{"compound": "NiCrO4 (nickel(II) chromate)", "space_group": "Cmcm", "method": "r²SCAN+U+rVV10", "K_0 [GPa]": 89}
{"compound": "MgTe (magnesium telluride)", "space_group": "F-43m", "method": "HSE06", "calculated band gap [eV]": 3.27, "measured": "band gap 3.6 eV"}
{"compound": "As2O6Sr3", "space_group": "R-3m", "method": "r²SCAN", "magnetic moment per atom [Bohr magnetons per atom]": 0.00}
{"compound": "O10Rh5Tl2", "space_group": "P21/m", "method": "r²SCAN", "K_0 [GPa]": 69}
{"compound": "Ag2S3", "space_group": "Fdd2", "system": "(1 3 1) surface", "method": "r²SCAN+rVV10", "γ_surf [J/m2]": 0.39}
{"compound": "B16Bi8Fe7LaO48", "space_group": "P-1", "method": "r²SCAN+U", "remark": "the magnetic order is undecided", "maximum magnetic moment on an individual atom [Bohr magnetons]": 4.08, "magnetization [T]": 0.07, "ferromagnetic stabilization energy relative to the lowest competing magnetic order [meV per magnetic atom]": -7}
{"compound": "BiGaHg2", "space_group": "I-42d", "method": "r²SCAN+rVV10", "mass per unit volume [g/cm^3]": 11.18, "E_compound − E_competing phases [meV/atom]": 105, "E_coh per atom [eV/atom]": 1.66, "DOS at E_F [per eV per atom]": 0.33}
{"compound": "Ge4Sn", "space_group": "I41/a", "method": "r²SCAN+rVV10", "K_0 [GPa]": 66}
{"compound": "SeTa2", "space_group": "P4/ncc", "method": "r²SCAN+D4", "heat of formation [eV/atom]": -0.52}
{"compound": "As8Ni9", "space_group": "Fm-3m", "system": "(1 1 1) surface, no spin", "method": "PBEsol", "work function Φ [eV]": 4.47}
{"compound": "GeS (germanium(II) sulfide)", "space_group": "R-3", "method": "the study of doping limits (r²SCAN+rVV10, against HSE06's band edges)", "VBM-referenced Fermi energy at the hole-doping limit [eV]": -0.66, "E_C − E_F at the n-type doping limit [eV]": 0.04}
{"compound": "Cs8HN21O", "space_group": "Pmm2", "method": "r²SCAN", "magnetic moment per atom [Bohr magnetons per atom]": 0.00}
{"compound": "cubic yttrium(III) oxide", "space_group": "Ia-3", "method": "HSE06", "calculated smallest direct band-gap energy E_g,dir [eV]": 5.68, "calculated electronic band gap E_g with SOC included [eV]": 5.65, "measured": "band gap 5.5 eV, band gap 5.6 eV (approximate)"}
{"compound": "NaO6Rh3", "space_group": "Pmm2", "method": "r²SCAN", "heat of formation [eV/atom]": -1.03}
{"compound": "ClISn", "space_group": "Pca21", "system": "(0 1 0) surface", "method": "r²SCAN+rVV10", "γ_surf [J/m2]": 0.16}
{"compound": "Mg3Ga4O9", "space_group": "C2/m", "method": "a calculation of effective masses (r²SCAN on HSE06's structure, without spin-orbit coupling)", "energy of the lowest opposite-spin conduction state above the conduction band minimum [eV]": 0.00, "energy of the next band above the CBM at the same k-point, relative to the CBM [eV]": 0.76, "minimum splitting between the top two valence bands near the VBM [eV]": 0.13, "lowest hole effective mass in any crystal direction [m0]": 2.12, "absolute VBM offset between spin channels [eV]": 0.00, "splitting between the top two valence bands at the VBM [eV]": 0.23}
{"compound": "Ir7W", "space_group": "Fm-3m", "system": "single copper impurity atom", "method": "r²SCAN", "solution enthalpy ΔH_sol of copper [eV]": -1.04, "heat of solution of copper at its solubility limit [eV]": -1.04, "misfit volume of Cu [Å³]": -2.7, "enthalpy of solution at saturation relative to that from the pure element [eV]": 0.00}
{"compound": "P2Ra2S6", "space_group": "P-3m1", "method": "r²SCAN+rVV10", "mass per unit volume [g/cm^3]": 4.69, "E_compound − E_competing phases [meV/atom]": 26, "E_coh per atom [eV/atom]": 4.24}
{"compound": "SiWZr", "space_group": "P4/nmm", "method": "r²SCAN", "mass per unit volume [g/cm^3]": 9.76, "E_compound − E_competing phases [meV/atom]": 95, "E_coh per atom [eV/atom]": 6.69, "DOS at E_F [per eV per atom]": 0.59}
{"compound": "Mg4InGa7Te16", "space_group": "P-4", "method": "HSE06", "calculated electronic band gap E_g with SOC included [eV]": 1.98}
{"compound": "Ir3Pd13Sb16", "space_group": "P2/m", "system": "(1 0 0) surface", "method": "RPBE", "hydrogen adsorption energy calculated with the RPBE functional [eV]": -0.08, "sulfur adsorption energy calculated with the RPBE functional [eV]": 0.01, "difference in energy of adsorption (H minus S) at the GGA-RPBE level [eV]": -0.09}
{"compound": "GaSbO4", "space_group": "P21/c", "method": "r²SCAN+rVV10", "elastic shear modulus [GPa]": 109, "Young's modulus [GPa]": 279}
{"compound": "Li3Nb2O6W", "space_group": "P-1", "method": "r²SCAN", "mass per unit volume [g/cm^3]": 7.12, "E_compound − E_competing phases [meV/atom]": 89, "E_coh per atom [eV/atom]": 5.94}
{"compound": "Zn3Rh2TiO8", "space_group": "C2/m", "method": "r²SCAN", "average volume per atom [Å^3/atom]": 10.8}
{"compound": "wurtzite boron nitride", "method": "HSE06", "average volume per atom [Å^3/atom]": 5.8, "measured": "BN (F-43m): volume 5.91 Å³/atom (diffraction)"}
{"compound": "RbRhTe2", "space_group": "R-3m", "method": "r²SCAN", "heat of formation [eV/atom]": -0.72}
{"compound": "As2Mo2O11", "space_group": "P4/n", "system": "(0 0 1) surface", "method": "r²SCAN+rVV10", "ionization potential (semilocal DFT) [eV]": 8.90, "electron affinity (semilocal DFT) [eV]": 6.61}
{"compound": "As32Ga32Ni", "space_group": "R3m", "method": "r²SCAN", "K_0 [GPa]": 72}
{"compound": "Al2HfO5", "space_group": "P2/m", "method": "r²SCAN", "K_0 [GPa]": 181}
{"compound": "NiHfS2", "space_group": "P3m1", "method": "r²SCAN", "magnetic moment per atom [Bohr magnetons per atom]": 0.00}
{"compound": "CaNi7Pt56", "space_group": "Fm-3m", "method": "r²SCAN", "average volume per atom [Å^3/atom]": 15.0}
{"compound": "Bi4Se5Te", "space_group": "P-3m1", "method": "r²SCAN+rVV10", "magnetic moment per atom [Bohr magnetons per atom]": 0.00}